formula	symmetry	system	theory	remark	result	experiment
thortveitite-type O7V2Zn2	-	-	DFT (PBEsol)	-	static k value 57.3	O7V2Zn2 (C2/c): static permittivity 9.67 (polycrystal, microwave dielectric measurement)
HfNbS4	P2/m	-	PBE+D3(BJ)	-	N(E) within ~0.4 eV of E_F 0.384 states/eV per atom	-
Pb2CaWO6	I4/m	-	r2SCAN meta-GGA	-	mass density 8.666 g cm⁻³; mean nearest-neighbour (NN) spacing 2.095 Å; a 5.787 Å; unit-cell parameter c 8.403 Å; average bond length from Pb to its 12 closest atoms 2.942 Å	-
Sb2Se3	Pnma	freestanding sheet, layer count 2	DFT-LDA	-	electron affinity 4.49 eV	Sb2Se3 (Pnma): electron affinity 4.15 eV
WC-type NTa	-	(11-20) facet, thickness t = 8.9 Å	DFT-LDA	-	theoretical bandgap energy 0.00 eV	bulk NTa (ε, hexagonal B35): band gap 0 eV (a metal, no gap)
ordered MoSSe0.5Te0.5	Pm	freestanding sheet, 1L	DFT (PBE)	doubtful	electron affinity 3.41 eV	-
α-OSn	P4/nmm	freestanding sheet, layer count 2	DFT-LDA	-	electron affinity 3.71 eV	OSn (P4/nmm): electron affinity 3.8 eV (printed film about 4 nm thick, UPS)
Cu2Ti	Cmcm	(001) facet, thickness t = 10.9 Å	r2SCAN meta-GGA	-	N(E) within ~0.2 eV of E_F 0.628 states/eV per atom	-
Bi3SbTe6	Pm	freestanding sheet, 1L	DFT-LDA	-	electron affinity 3.88 eV	-
InGaAl3P2As3	Cm	-	MACE-MPA-0 (machine-learned potential)	-	G_Hill 35.02 GPa; Young's modulus (Voigt–Reuss–Hill average) 91.45 GPa; highest Gamma-point phonon wavenumber of the calculated cell 398.4 cm⁻¹; mixing enthalpy with respect to Cm Ga2Al3P2As3 and Cm In2Al3P2As3 1.689 meV per atom; Poisson's ratio from the Hill-averaged bulk and shear moduli 0.306; hardness (Vickers, empirical estimate) 5.289 GPa	-
CSi5	P3m1	substitutional As impurity at the Si site (site 2 of 5), 1 in every 20 substituted	DFT (PBE)	-	a 3.612 Å; unit-cell parameter c 9.015 Å; mean dopant-site bond length (CN = 4) 2.380 Å; volumetric strain based on volume per atom 0.142 %	-
AlNbO6Pb2	Pm	neutral Pb-site vacancy, supercell size: 30 atoms	HSE06@PBE	-	theoretical widest gap in the density of states around E_F 1.983 eV; theoretical energy gap between occupied and unoccupied states 1.204 eV	-
Ge2SbGaTe5	P3m1	-	r²SCAN+rVV10	-	N(E) within ~0.4 eV of E_F 0.344 states/eV per atom	-
Ge2HfO8Sn	I-4	neutral H in an interstitial position, supercell size: 24 atoms, reference: pure elements	DFT (PBE)	-	E_form 1.46 eV	-
ordered MoSe0.25S0.75Te	-	substitutional Ta impurity at the Mo site (next to 2 S, 1 Se and 3 Te) in a sheet, 1 in every 16 substituted	DFT (PBEsol)	-	a 6.691 Å; geometric thickness (center to center of the outermost atoms) 3.562 Å; mean dopant-site bond length (CN = 6) 2.615 Å; relative variation of the area per atom 0.959 %	-
Ge2S5Sc2	P-3m1	-	rev-vdW-DF2	-	a 3.762 Å; unit-cell parameter c 15.18 Å; mass density 3.530 g cm⁻³; mean nearest-neighbour (NN) spacing 2.598 Å; average interlayer spacing 15.18 Å	-